First-principles data

Q: What does DFT (r2SCAN) give for Ba₂CuFeS₄ (space group P1̄)?
A: The mean atomic volume is 25 Å^3/atom.

Task: estimate the the Hubbard-I limit (on PBEsol, with multiplets scaled to measurement) result for Sm₇Hg₆Si₂ (space group I4/mmm).
Answer: position of the empty 4f level relative to E_F 0.67 eV and lanthanide valence in the Hubbard-I approximation 3

Task: estimate the the learned potential PET-MAD, at its own relaxed structure and not DFT's result for Li₁₃Sb₃Se₂ (space group C2/m).
Answer: mean atomic volume of the MLFF-optimized structure 18.00 Å^3/atom, formation energy from a machine learning potential at its own optimized geometries -0.934 eV per atom and formation energy with respect to competing phases, with relaxations and energies from the same ML interatomic potential 38 meV/atom

Q: What does DFT (r2SCAN) give for Er₂Te₄O₁₁ (space group C2/c)?
A: The bulk modulus B_0 is 65 GPa.

Q: What does hybrid DFT (HSE06) give for Cs2NaGaH6 (space group Fm-3m)?
A: The calculated smallest direct band-gap energy E_g,dir is 2.55 eV.

Q: What does DFT (r2SCAN) give for NaSr2YSe4 (space group Cmmm)?
A: The magnetization M is 0.0 μB/atom.

Q: What does DFT (r2SCAN) give for CoBe₃ (space group I4/mmm)?
A: The magnetization M is 0.0 μB/atom.

Q: What does PBEsol+DMFT at 600 K with a fixed double counting give for NbCo₂Pt (space group I4/mmm) (double counting: fixed, kelvin: 600)?
A: The spectral weight on magnetic ions normalised to the total at the poorer edge of the DMFT energy gap, assigned 0 if there is no gap or a broad band sets it is 0.0 %.

Task: estimate the DFT (r2SCAN) result for Th₅B₂C₂ (space group P2/m).
Answer: magnetization M 0.0 μB/atom

Q: What does DFT-PBE give for GaSBr (space group P4₂)?
A: The mass per unit volume is 2.88 g/cm3, the E_compound − E_competing phases is 43 meV/atom and the E_coh per atom is 3.09 eV per atom.

Q: What does r²SCAN+rVV10 give for CuSb₂Xe₄F₂₀ (space group I4̄) (remark: the magnetic order is undecided)?
A: The largest local moment is 0.77 μ_B, the μ_0M_s is 0.02 T and the min(E_non-FM) − E_FM is 0.0 meV per magnetic atom.

Task: estimate the r²SCAN+rVV10 result for Ca₃Y₂Te₆ (space group R3̄m).
Answer: formation energy per atom -1.8 eV per atom

Q: What does r²SCAN+D4 give for P₂O₂F₄ (space group P1̄)?
A: The calculated bandgap energy is 6.0 eV.

Task: estimate the DFT (r2SCAN) result for LuCo₃B₂ (space group P6/mmm).
Answer: magnetization M 0.0 μB/atom

Q: What does DFT (r2SCAN) give for VCoOsZn (space group P4/nmm)?
A: The mean atomic volume is 13 Å^3/atom.

Q: What does DFT (r2SCAN) give for Sr₄Ni₃O₉ (space group Imm2)?
A: The mean atomic volume is 13 Å^3/atom.